Calculated properties

Crystal	Space group	System	Method	Remark	Result	observed
WNi₂Al	Fm3̄m, No. 225	-	DFT (r2SCAN)	without LO-TO splitting	ω_max(Γ) 313 cm^-1	-
ScInAlN₃	Cm, No. 8	-3.6% biaxial strain in the (001) plane, other dimensions held	PET-OMAD-S (machine-learned potential)	-	E(ε) − E(0) 42.43 meV/atom; average of the two in-plane principal stresses (tension taken as positive) -15.43 GPa	-
CuMnTaO₄	P4₃22, No. 95	-	DFT (r2SCAN)	-	magnetic moment per atom 0.00 μB per atom	-
Nb₂CuAl	Pmmm, No. 47	-	DFT (r2SCAN)	without LO-TO splitting	ω_max(Γ) 352 cm^-1	-
fluorite titania	-	-	GFN1-xTB (tight binding)	-	atomic volume 9.1 Å3/atom	TiO2 (P42/mnm): volume = 10.38 Å³/atom (diffraction)
CsAuAgCl₃	Ama2, No. 40	+2.4% biaxial strain in the (001) plane	DFT (PBE)	-	theoretical Eg 2.04 eV	-
Li₂InGa₂As	P3m1, No. 156	-	PET-OMAD-S (machine-learned potential)	-	ΔEf -0.26 eV atom⁻¹	-
Sn3GeSi2	P3m1	-1% biaxial strain in the (10-10) plane	DFT (PBE)	-	E(ε) − E(0) 2.206 meV/atom; average of the two in-plane principal stresses (tension taken as positive) -1.159 GPa	-